{"formula": "triclinic Al5GaWO12", "sg": "P1, #1", "xc": "SevenNet-l3i5 (machine-learned potential)", "remark": "without LO-TO splitting", "top zone-centre optical mode [1/cm]": 847}
{"formula": "rock-salt CsCl", "sg": "Fm-3m, #225", "case": "P = 3 GPa", "experiment": "CsCl (Pm-3m): highest zone-centre phonon 101 cm⁻¹ (film, far-infrared transmission)", "xc": "PBE+D3(BJ)", "remark": "without LO-TO splitting", "top zone-centre optical mode [1/cm]": 136}
{"formula": "hexagonal LaY", "sg": "P-6m2, #187", "xc": "PET-MAD-S 1.6 (machine-learned potential)", "remark": "without LO-TO splitting", "top zone-centre optical mode [1/cm]": 100}
{"formula": "cubic SrTiO3", "sg": "Pm-3m", "case": "+1% uniaxial strain along [110]", "experiment": "unstrained SrTiO3 (cubic perovskite, Pm-3m): highest zone-centre phonon 546 cm⁻¹ (earlier experimental reports)", "xc": "DFT (PBEsol)", "remark": "without LO-TO splitting", "top zone-centre optical mode [1/cm]": 534}